MnCo3Ge2 in P-3m1 by r²SCAN -> highest magnetic moment on any atom 3.29 Bohr magnetons, magnetization 1.01 T, spin polarization ratio at the Fermi energy (absolute value) 57 %, energy of the lowest non-ferromagnetic order relative to the ferromagnetic state 57.5 meV per magnetic atom
MgVO2 in R-3m by r2SCAN+U -> highest magnetic moment on any atom 2.18 Bohr magnetons, magnetization 0.00 T, energy of the lowest non-ferromagnetic order relative to the ferromagnetic state -257 meV per magnetic atom
Co2B in I4/mcm, No. 140 by r²SCAN -> highest magnetic moment on any atom 1.43 Bohr magnetons, spin polarization ratio at the Fermi energy (absolute value) 46 %, energy of the lowest non-ferromagnetic order relative to the ferromagnetic state 46 meV per magnetic atom [measured: ordered moment 0.8 μB (tetragonal CuAl2-type, for Co)]
CoC2PO4NH6 in P-1 by r2SCAN+rVV10 -> highest magnetic moment on any atom 2.43 Bohr magnetons, magnetization 0.00 T, energy of the lowest non-ferromagnetic order relative to the ferromagnetic state -6 meV per magnetic atom
YCrTeO6 in P-31c by HSE -> highest magnetic moment on any atom 2.44 Bohr magnetons, magnetization 0.00 T, energy of the lowest non-ferromagnetic order relative to the ferromagnetic state -4 meV per magnetic atom
Ti5Te8 in C2/m by r2SCAN+rVV10 -> highest magnetic moment on any atom 0.68 Bohr magnetons, magnetization 0.00 T, spin polarization ratio at the Fermi energy (absolute value) 0.00 %, energy of the lowest non-ferromagnetic order relative to the ferromagnetic state -7 meV per magnetic atom
V2Te3 in R-3c, No. 167 by r2SCAN+rVV10 -> highest magnetic moment on any atom 2.14 Bohr magnetons, magnetization 0.38 T, spin polarization ratio at the Fermi energy (absolute value) 94 %, energy of the lowest non-ferromagnetic order relative to the ferromagnetic state 36 meV per magnetic atom
Nb2FeCo3 in P6_3/mmc, No. 194 by r²SCAN -> highest magnetic moment on any atom 2.73 Bohr magnetons, magnetization 0.00 T, spin polarization ratio at the Fermi energy (absolute value) 0.00 %, energy of the lowest non-ferromagnetic order relative to the ferromagnetic state -7 meV per magnetic atom
Cu3MgFe2O8 in R-3m, No. 166 by r2SCAN+U -> highest magnetic moment on any atom 3.71 Bohr magnetons, magnetization 0.41 T, spin polarization ratio at the Fermi energy (absolute value) 100 %, energy of the lowest non-ferromagnetic order relative to the ferromagnetic state -179.8 meV per magnetic atom
Ni4Rh in I4/mmm, No. 139 by r²SCAN -> highest magnetic moment on any atom 0.87 Bohr magnetons, magnetization 0.81 T, spin polarization ratio at the Fermi energy (absolute value) 70 %, energy of the lowest non-ferromagnetic order relative to the ferromagnetic state 35 meV per magnetic atom
V5Se8 in C2/m, No. 12 by r2SCAN+rVV10 -> highest magnetic moment on any atom 1.86 Bohr magnetons, magnetization 0.41 T, spin polarization ratio at the Fermi energy (absolute value) 100 %, energy of the lowest non-ferromagnetic order relative to the ferromagnetic state 12 meV per magnetic atom
Ti4FeSb2 in I4/mcm, No. 140 by r²SCAN -> highest magnetic moment on any atom 1.75 Bohr magnetons, magnetization 0.00 T, spin polarization ratio at the Fermi energy (absolute value) 0.00 %, energy of the lowest non-ferromagnetic order relative to the ferromagnetic state -31 meV per magnetic atom